Calculated properties

When VAu4 (I4/m) is measured, the saturation moment per atom is 0.2013 μB (pulsed-field magnetization). Within LDA, VAu4 (space group I4/m) (120° spiral spin structure) is found to have a net magnetization of 0.00 μB per atom.
Fe6GaAl (space group P4/mmm) was studied in AM05, where its net magnetization equals 1.71 μB per atom.
TiRhCoSn (space group R3m) was studied in r2SCAN, where its net magnetization equals 0.00 μB per atom.
In the lab, Fe0.5Pd0.5 (alloy, Fm-3m) shows a saturation moment per atom of 1.586 μB. L10 iron palladium (space group P4/mmm) (moments aligned in the same direction) was studied in LDA, where its net magnetization equals 1.57 μB per atom.
Within vdW-DF-cx, VIr (space group Pm-3m) is found to have a net magnetization of 0.82 μB per atom.
CoNi12Cu3 (space group P4/mmm) was studied in PBEsol, where its net magnetization equals 0.51 μB per atom.
Within PBEsol, Mn3Ni5 (space group R-3m) (at 2.5 GPa) (remark: doubtful) is found to have a net magnetization of 0.05 μB per atom.
V4Mo3Fe (space group P4/mmm) was studied in LAK (remark: doubtful), where its net magnetization equals 0.05 μB per atom.
VZr3S7Se (space group P3m1) was studied in TM, where its net magnetization equals 0.09 μB per atom.
VMnAl2 (space group P4/mmm) (+1.5% biaxial strain in the (001) plane) was studied in HISS, where its net magnetization equals 0.97 μB per atom.
Ni5CoCu4Bi2 (space group Cm) was studied in LDA, where its net magnetization equals 0.21 μB per atom.
When FePd3 (Cu3Au type, Pm-3m) is measured, the saturation moment per atom is 1.1 μB (atomically ordered, low temperature). L12 FePd3 (spin-polarized, FM) was studied in r2SCAN, where its net magnetization equals 1.11 μB per atom.
Within PBEsol, Mn2CuAu3 (space group Cmmm) (+2.4% shear deformation between [001] and [100]) is found to have a net magnetization of 0.00 μB per atom.
V2Ti4C3N3 (space group P3m1) was studied in r2SCAN (remark: doubtful: two programs disagree under PBEsol), where its net magnetization equals 0.21 μB per atom.
Within LDA, VAg6In (space group P4/mmm) (remark: not the ground state) is found to have a net magnetization of 0.37 μB per atom.
Within PBEsol, TaCr2BC (space group Pmc21) (in the TaMo2BC lattice) is found to have a net magnetization of 0.08 μB per atom.